Q: What does r2SCAN, of the electrons alone give for TaPaO5 (space group Pma2)?
A: The index of refraction (n) is 2.175 and the linear birefringence is 0.040.

Q: What does r2SCAN give for Ag5Cs4O10 (space group P2/m)?
A: The highest magnetic moment on any atom is 0.09 Bohr magnetons, the spontaneous magnetization is 0.03 T, the absolute value of the spin polarization at E_F is 99 % and the FM stabilisation energy against the most favourable competing order is 9 meV per magnetic atom.

Q: What does PBE give for BiBa2O (space group I4/mcm)?
A: The decomposition energy ΔE_d (compound minus competing phases) is -69 meV atom⁻¹.

Q: What does r2SCAN give for IrCrLaO6 (space group P312)?
A: The net magnetic moment μ is 0.00 Bohr magnetons per atom.

Q: What does r2SCAN+D4 give for C4N2Cl6 (space group C2/m)?
A: The mass density is 1.82 g cm⁻³ and the decomposition energy ΔE_d (compound minus competing phases) is 139 meV atom⁻¹.

Task: estimate the r2SCAN+rVV10 result for Eu2P2O7 (space group C2/m).
Answer: highest magnetic moment on any atom 6.74 Bohr magnetons, spontaneous magnetization 1.02 T and FM stabilisation energy against the most favourable competing order 1 meV per magnetic atom

Experiment gives BaFe2Se3 (Pnma) a volume of 24.50 Å³/atom (5 K, diffraction).
Task: estimate the r2SCAN+rVV10 result for BaFe2Se3 (space group Amm2).
Answer: V/N 24.7 Å3/atom

Task: estimate the r2SCAN+rVV10 result for YAuSn (space group R3m).
Answer: enthalpy of formation -0.93 eV/atom